First-principles data

## ordered ZnS₀.₅Se₀.₅ in P3m1, (0001) in-plane biaxial strain of +1.6%
DFT (PBEsol) results
remark: without LO-TO splitting
top zone-centre optical mode: 299 cm-1

## Al₂W₃Nb₃ in R32
PET-OMAD-S (machine-learned potential) results
remark: without LO-TO splitting
top zone-centre optical mode: 313 cm-1

## delafossite CuScO2 in R-3m
PET-OMAD-S (machine-learned potential) results
remark: without LO-TO splitting
top zone-centre optical mode: 687 cm-1

## VMn in Pm-3m
MACE-MPA-0 (machine-learned potential) results
remark: without LO-TO splitting
top zone-centre optical mode: 233 cm-1

## L12 Pt₃Ti in Pm3̄m
DFT (PBEsol) results
remark: without LO-TO splitting
top zone-centre optical mode: 177 cm-1

## white tin (Sn), (001) in-plane biaxial strain of +1.5%
GFN1-xTB (tight binding) results
remark: without LO-TO splitting
top zone-centre optical mode: 195 cm-1
experiment: unstrained Sn (beta-Sn, body-centred tetragonal, I41/amd): highest zone-centre phonon 125.1 cm⁻¹ (300 K, Raman scattering)

## ilmenite-type TiMgO₃
DFT (PBEsol) results
remark: without LO-TO splitting
top zone-centre optical mode: 702 cm-1
experiment: highest zone-centre phonon 714 cm⁻¹ (powder, 293 K, Raman spectroscopy)

## rock-salt NbC, uniaxially strained by +2.4% along [110]
PET-OMAD-S (machine-learned potential) results
remark: without LO-TO splitting
top zone-centre optical mode: 532 cm-1
experiment: unstrained NbC (Fm-3m): zone-centre TO phonon 17 THz (zone-centre optical mode, TO and LO not distinguished)

## Cu₂NbTi in Pmmm
PET-OMat-S (machine-learned potential) results
remark: without LO-TO splitting
top zone-centre optical mode: 256 cm-1

## RbO₂ in I4/mmm
PET-OMAD-S (machine-learned potential) results
remark: without LO-TO splitting
top zone-centre optical mode: 1187 cm-1

## zinc-blende ZnS in F-43m
Stillinger-Weber (force field) results
remark: without LO-TO splitting
top zone-centre optical mode: 473 cm-1
experiment: highest zone-centre phonon 277.5 cm⁻¹ (16 K, Raman scattering)

## Ir3Sn2S2 in R-3m
SevenNet-l3i5 (machine-learned potential) results
remark: without LO-TO splitting
top zone-centre optical mode: 349 cm-1

## ordered Cd₀.₅Hg₀.₅Te in R3m
DFT (PBEsol) results
remark: without LO-TO splitting
top zone-centre optical mode: 144 cm-1

## AlPO₄ in I4̄
DFT (PBEsol) results
remark: without LO-TO splitting
top zone-centre optical mode: 1093 cm-1

## TiSi₂C₃ in I4̄m2
PET-OMAD-S (machine-learned potential) results
remark: without LO-TO splitting
top zone-centre optical mode: 816 cm-1

## tetragonal YC₂
MACE-MPA-0 (machine-learned potential) results
remark: without LO-TO splitting
top zone-centre optical mode: 1647 cm-1

## InCsSe₂ in I4/mcm
DFT (PBEsol) results
remark: without LO-TO splitting
top zone-centre optical mode: 224 cm-1

## ZrHfCSi in P4/mmm
DFT (PBEsol) results
remark: without LO-TO splitting
top zone-centre optical mode: 477 cm-1

## Li₃As in P6₃/mmc, uniaxially strained by +3% along [0001]
DFT (PBEsol) results
remark: without LO-TO splitting
top zone-centre optical mode: 440 cm-1

## Pt2CuAl in P4/mmm
EAM (force field) results
remark: doubtful: it relaxed to a cell whose proportions differ from the given one's by over 8%; without LO-TO splitting
top zone-centre optical mode: 300 cm-1

## antiperovskite Sc₃BPb
PET-OMAD-S (machine-learned potential) results
remark: without LO-TO splitting
top zone-centre optical mode: 473 cm-1

## VSe in P63/mmc
DFT (PBEsol) results
remark: not the ground state; without LO-TO splitting
top zone-centre optical mode: 254 cm-1

## Pt₂Si₃ in P3̄m1
r2SCAN meta-GGA results
remark: without LO-TO splitting
top zone-centre optical mode: 320 cm-1

## MoRuTi₂ in P4/mmm
DFT (PBEsol) results
remark: without LO-TO splitting
top zone-centre optical mode: 330 cm-1